{"compound": "ScZrRuFe", "space_group": "F-43m", "method": "HSE06", "density of states within about 0.2 eV of the Fermi energy [states/eV per atom]": 0.391, "mean magnitude of the group velocity on the Fermi surface [10⁵ m/s]": 7.098, "G_VRH [GPa]": 92.09, "aggregate Young's modulus Y (VRH) [GPa]": 232.2, "c11 [GPa]": 318.0, "c12 [GPa]": 83.42}
{"compound": "tetragonal Nb2S", "space_group": "#129", "system": "+3% uniaxial strain along [110]", "method": "HSE06+D3(BJ)", "density of states within about 0.2 eV of the Fermi energy [states/eV per atom]": 0.492, "total energy per atom referenced to zero strain [meV per atom]": 15.42, "uniaxial stress (tension positive) [GPa]": 9.886}
{"compound": "hexagonal CaLa", "space_group": "#187", "method": "rSCAN", "density of states within about 0.2 eV of the Fermi energy [states/eV per atom]": 1.474, "mean magnitude of the group velocity on the Fermi surface [10⁵ m/s]": 2.583}
{"compound": "tetragonal BaLaCoO4", "space_group": "#107", "method": "PBEsol", "density of states within about 0.2 eV of the Fermi energy [states/eV per atom]": 0.381, "spin polarisation near the Fermi level [%]": -68.60, "G_VRH [GPa]": 57.60, "aggregate Young's modulus Y (VRH) [GPa]": 148.8, "c11 [GPa]": 226.3, "c12 [GPa]": 116.2}
{"compound": "Ta2Si3C5", "space_group": "P3m1", "method": "HSE06", "density of states within about 0.2 eV of the Fermi energy [states/eV per atom]": 0.241}
{"compound": "tetragonal Sc3ZnAl2", "space_group": "#123", "system": "+3% biaxial strain in the (110) plane, other dimensions held", "method": "r2SCAN", "density of states within about 0.2 eV of the Fermi energy [states/eV per atom]": 0.528, "total energy per atom referenced to zero strain [meV per atom]": 20.67, "average in-plane stress (tensile positive) [GPa]": 5.422}
{"compound": "orthorhombic TaCuAl", "space_group": "#74", "method": "r2SCAN", "density of states within about 0.2 eV of the Fermi energy [states/eV per atom]": 0.484, "isotropically averaged Drude plasma energy [eV]": 3.744, "orientationally averaged ρλ figure of merit [10⁻¹⁶ Ω m²]": 15.42}
{"compound": "Ti4C3O", "space_group": "Cmmm", "method": "r2SCAN", "density of states within about 0.2 eV of the Fermi energy [states/eV per atom]": 0.309}
{"compound": "Fe3Ge", "space_group": "Pm-3m", "system": "-1.6% biaxial strain in the (001) plane", "method": "HSE06", "density of states within about 0.2 eV of the Fermi energy [states/eV per atom]": 0.341, "spin polarisation near the Fermi level [%]": -29.30, "maximum local spin moment [Bohr magnetons]": 3.030, "total energy per atom referenced to zero strain [meV per atom]": 1.093, "average in-plane stress (tensile positive) [GPa]": -1.098, "experiment": "unstrained Fe3Ge (Pm-3m): ordered moment = 2.2 μB (for Fe, magnetization and Mossbauer spectroscopy)"}
{"compound": "trigonal Co2Zn2Ge", "space_group": "#164", "method": "LDA", "density of states within about 0.2 eV of the Fermi energy [states/eV per atom]": 0.604}
{"compound": "CoNi3Pt2", "space_group": "P3m1", "method": "LAK", "density of states within about 0.2 eV of the Fermi energy [states/eV per atom]": 0.775, "spin polarisation near the Fermi level [%]": -61.22, "maximum local spin moment [Bohr magnetons]": 1.983}
{"compound": "cubic CoMn", "space_group": "#221", "method": "PBEsol", "density of states within about 0.2 eV of the Fermi energy [states/eV per atom]": 0.900, "mean magnitude of the group velocity on the Fermi surface [10⁵ m/s]": 3.222, "spin polarisation near the Fermi level [%]": 81.13, "maximum local spin moment [Bohr magnetons]": 2.732}
{"compound": "CrC", "space_group": "Fm-3m", "system": "-1.6% biaxial strain in the (110) plane", "method": "r²SCAN+SOC", "density of states within about 0.2 eV of the Fermi energy [states/eV per atom]": 0.482, "maximum local spin moment [Bohr magnetons]": 2.137, "maximum absolute site-resolved orbital moment m_orb [Bohr magnetons]": 0.022}
{"compound": "tetragonal NiB", "space_group": "#141", "method": "PBEsol", "density of states within about 0.2 eV of the Fermi energy [states/eV per atom]": 0.575, "G_VRH [GPa]": 114.5, "aggregate Young's modulus Y (VRH) [GPa]": 302.4, "relative energy vs. the Cmcm polymorph [meV per atom]": 14.71, "Poisson's ratio (Hill)": 0.321, "polycrystalline longitudinal elastic wave velocity v_l [km/s]": 7.689}
{"compound": "cubic Ti3AlC", "space_group": "#221", "system": "+1.5% uniaxial strain along [110]", "method": "PBEsol", "density of states within about 0.2 eV of the Fermi energy [states/eV per atom]": 0.596, "total energy per atom referenced to zero strain [meV per atom]": 2.355, "uniaxial stress (tension positive) [GPa]": 3.537}
{"compound": "TiMo7", "space_group": "P4/mmm", "method": "HSE06", "density of states within about 0.2 eV of the Fermi energy [states/eV per atom]": 0.405}